GGA-PBEsol run on VRu5ZrN7 [R3m] finished: formation energy = 0.02 eV per atom
SevenNet-l3i5 (machine-learned potential) run on LaZrNbO₆ [No. 163], constrained to the LaTiNbO₆ lattice finished: elastic constant C44 = 63.94 GPa, Poisson's ratio (Hill average) = 0.365, longitudinal speed of sound in a polycrystal = 6.547 km/s, transverse speed of sound in a polycrystal = 3.017 km/s, elastic Debye temperature = 421.4 K
HSE06 run on VNi7Ge2 [I4/mmm], at 6 GPa finished: calculated band gap = 0.00 eV
LAK run on pyrochlore Lu₂V₂O₇ [No. 227] finished: net magnetic moment = 0.18 μB per atom [expt.: saturation moment per atom 0.169 μB (pyrochlore, 4.2 K)]
r2SCAN+D3(BJ)-ATM run on C₈H₁₈N₂O₄ [No. 12] finished: volume = 8.0 Å³ per atom [expt.: volume 8.38 Å³/atom (298 K, diffraction)]
r²SCAN run on ordered In₀.₄Ga₀.₆As₀.₆Sb₀.₄ [No. 160], uniaxial strain ε = -0.75% along [0001] finished: volume = 27.4 Å³ per atom
GGA-PBEsol run on Cs2NaLi2Br5 [P1], -3% uniaxial strain along [100] finished: hole mass (harmonic mean over directions) = 1.763 m_e, energy relative to the unstrained cell = 1.438 meV/atom, uniaxial stress, positive in tension = -0.469 GPa
SevenNet-l3i5 (machine-learned potential) run on Ni₅Cu [No. 187], +1.5% isotropic strain within the (0001) plane finished: volume = 11.1 Å³ per atom
WC run on CoPt₂Cu₃ [No. 47], +1.5% isotropic strain within the (001) plane finished: net magnetic moment = 0.40 μB per atom
r2SCAN-L run on WSnTe₄ [No. 8] finished: density of states within about 0.2 eV of the Fermi level = 0.572 states/eV per atom
MGGAC run on Co₅Si [No. 65], ferromagnetic (100) planes stacked antiferromagnetically finished: density of states within about 0.4 eV of the Fermi level = 0.953 states/eV per atom, largest spin moment on one atom = 1.418 μB
PET-OMAD-S (machine-learned potential) run on YPd2Zn [P63/mmc] finished: lowest optical phonon at the zone centre (negative if imaginary) = 66.05 cm⁻¹
PET-MAD-S 1.6 (machine-learned potential) run on Rb₃AlF₆ [No. 87] (remark: doubtful: the cell is unstable against strain in DFT) finished: bulk modulus = 42 GPa
GW (G₀W₀@HSE06) run on elemental chlorine (Cl) [No. 64] finished: calculated band gap = 6.97 eV
r2SCAN+SOC run on TiV₂Mn [No. 225], constrained to the TiV₂Mo lattice (remark: doubtful) finished: calculated band gap = 0.00 eV
PET-OMAD-S (machine-learned potential) run on Li3N [Pm-3m] finished: volume = 14.3 Å³ per atom [expt.: Li3N (P6/mmm): volume 11.36 Å³/atom (diffraction)]